First-principles data

According to r²SCAN, Ta$_{48}$Ge$_{15}$Sb (P1) has a shear modulus of elasticity of 70 GPa and a Young's modulus E of 188 GPa.

According to r2SCAN+rVV10, AgZnF$_{7}$ (Imma) has a mean atomic volume of 13.7 Å³/atom.

According to r2SCAN+rVV10, the MgCd$_{2}$As$_{6}$O$_{18}$(01$\bar{1}$2) surface (R$\bar{3}$m) has a surface energy per unit area of 1.26 J/m^2.

At the r²SCAN level, GdGa (Cmcm) shows a net magnetic moment μ of 3.83 μB per atom.

Experiment gives ZnCO3 (R-3c) a bulk modulus of 124 GPa (compression equation of state). According to r²SCAN, ZnCO$_{3}$ (P3$_{1}$21) has a compression modulus of 31 GPa.

According to r²SCAN, ordered ZrSe$_{1.5}$S$_{1.5}$ (Pm) has a net magnetic moment μ of 0.00 μB per atom.

According to r²SCAN, the Ti$_{3}$Mo$_{2}$Ru$_{2}$(11$\bar{2}$6) surface (R$\bar{3}$m) has a surface energy per unit area of 3.06 J/m^2.

According to HSEsol, SiAs$_{2}$O$_{5}$ (Cmc2$_{1}$) has a calculated energy band gap of 5.18 eV.

At the r²SCAN level, PtAlO4 (Cmmm) shows a mean atomic volume of 9.9 Å³/atom.

At the r2SCAN+rVV10 level, CuSbAs$_{2}$ (P$\bar{4}$m2) shows a net magnetic moment μ of 0.00 μB per atom.

At the r²SCAN level, InGaAl2Sb4 (I-4, No. 82) shows a formation energy from the elements of -0.25 eV per atom.

At the r²SCAN level, CaPd2B (P6222) shows a shear modulus of elasticity of 34 GPa and a Young's modulus E of 93 GPa.